Simulation summary

Formula	Symmetry	System	experimental value	Theory	Remark	Result
magnesium tin nitride	I-42d, No. 122	-	-	MACE-MPA-0 (machine-learned potential)	-	E_form -0.39 eV/atom
NbTaN2	P-6m2, No. 187	-	-	vdW-DF2	doubtful	electronic DOS in a window of about ±0.2 eV centered on the Fermi energy 0.072 states/eV per atom
Fe3MnZn2O8	C2/m, No. 12	-	-	DFT-r2SCAN	-	net magnetic moment μ 0.07 Bohr magnetons per atom
AlB3N4	Imm2, No. 44	-	-	PBE+D3(BJ)	-	minimum optical phonon frequency ω_min at the Γ point (imaginary modes negative) -213.7 1/cm
W3HfS4O4	Cmmm, No. 65	+0.75% (001) biaxial strain	-	optB88-vdW	-	electronic DOS in a window of about ±0.4 eV centered on the Fermi energy 0.398 states/eV per atom
Nb2LiKO6	R32, No. 155	pressure: 4 GPa	-	HSE06@PBE	-	calculated electronic band gap 3.89 eV
NaCl-type sodium hydride	-	-	highest zone-centre phonon = 500.3 cm⁻¹ (powder, zone-centre TO phonon)	DFT-PBEsol	without LO-TO splitting	maximum zone-center phonon frequency (no LO-TO splitting) 522 1/cm
ZrHfCSe	R3m, No. 160	-	-	DFT-PBE	doubtful: the smearing may have much effect on the result	DOS at E_F 0.269 states/eV per atom
Li3FeN2	Ibam	at 12 GPa	-	LDA (VWN)	-	electronic DOS in a window of about ±0.4 eV centered on the Fermi energy 0.407 states/eV per atom; spin polarization near the Fermi level -4.39 %; highest spin moment of any atom 0.080 μB
AlGaYN3	Imm2, No. 44	-	-	DFT-PBE	-	conduction-band effective mass 0.18 m0
Cd2Zn2SeTe3	R3m, No. 160	-	-	DFT-PBE	-	minimum optical phonon frequency ω_min at the Γ point (imaginary modes negative) 26.44 1/cm
RuTiO4	P2_1/c, No. 14	biaxially strained by +3% in the (010) plane, cell otherwise fixed	-	DFT-PBE	-	electronic DOS in a window of about ±0.4 eV centered on the Fermi energy 0.666 states/eV per atom; spin polarization near the Fermi level -19.97 %; highest spin moment of any atom 0.375 μB; avg. in-plane stress (+ = tension) 14.45 GPa
Mo4W2TaZr	R-3m, No. 166	-	-	PET-OMat-S (machine-learned potential)	-	incompressibility 227 GPa
ReVTa	Imma, No. 74	lattice parameters set to HfVRe values	-	DFT (LDA)	-	electronic DOS in a window of about ±0.2 eV centered on the Fermi energy 0.961 states/eV per atom
SnZr3O8	Immm, No. 71	-	-	DFT-r2SCAN	-	minimum optical phonon frequency ω_min at the Γ point (imaginary modes negative) 69.30 1/cm; average ε_∞ 4.505; static refractive index n(0) averaged over directions 2.123
θ-Al2O3	C2/m	+1.2% uniaxial strain along [001]	Al2O3 (C2/m): a = 11.86, c = 5.63 Å (powder, X-ray diffraction, on the paper's own axes); unstrained Al2O3 (θ, monoclinic, C2/m): density = 3.56 g/cm³	DFT-PBEsol	-	unit-cell parameter a 11.73 Å; b-axis length 2.921 Å; c-axis lattice parameter 5.705 Å; calculated density 3.577 g cm⁻³; average distance from each atom to its closest neighbor 1.794 Å; shortest Al–neighbor distance in the first coordination shell 1.763 Å
Mo3SSe3Te2	-	2D sheet	-	DFT-PBEsol	doubtful	ionisation energy 5.27 eV
AlIn4AsSb4	R-3m, No. 166	-	-	PET-OMAD-S (machine-learned potential)	-	elastic stiffness c44 34.31 GPa; polycrystalline Poisson's ratio ν (Hill average) 0.347; longitudinal wave speed c_L in a polycrystal 3.435 km s⁻¹; polycrystalline shear wave velocity 1.661 km s⁻¹; Debye temperature from elastic constants 188.8 K
Pb2SSe	Pmmn, No. 59	lattice parameters set to Sn2SSe values	-	DFT-PBEsol	without LO-TO splitting	maximum zone-center phonon frequency (no LO-TO splitting) 215 1/cm
BiFeSrBaSe6	F-43m, No. 216	pressure: 1 GPa	-	MACE-MPA-0 (machine-learned potential)	-	average volume per atom 28.2 Å³ per atom
MoVC	P3m1, No. 156	-	-	DFT-r2SCAN	-	average volume per atom 11.6 Å³ per atom
CuGeP2	I-42d	-	-	DFT-PBE	-	E_form -0.06 eV/atom
cubic lead titanate	Pm-3m, No. 221	pressure: 3 GPa	-	GW (G0W0@LDA)	-	calculated lowest direct band-gap energy E_dir 2.814 eV
NiZrSi2	Pmn2_1, No. 31	+1.5% (100) biaxial strain	-	SevenNet-0 (machine-learned potential)	-	average volume per atom 14.6 Å³ per atom